Formula; Symmetry; System; Functional; Result; experiment
Zr2S3Te; Pmn21; -; rev-vdW-DF2; "density 4.575 g cm⁻³; average distance from each atom to its closest neighbor 2.583 Å; unit cell dimension a 3.600 Å; unit-cell parameter b 13.04 Å; c 6.281 Å; average nearest-neighbor distance at the 6-coordinate Zr site 2.673 Å"; -
Ga8NAs4Sb3; P3m1, #156; -; DFT (LDA); calculated band gap 0.00 eV; -
K2CuBiBr6; Fm-3m, #225; at 2 GPa; GLLB-SC; harmonic average of the effective mass of holes over crystal directions 0.418 mₑ; -
periclase (magnesia); -; -; DFT-PBEsol; volume 9.3 Å³/atom; volume 9.34 Å³/atom (300 K, diffraction)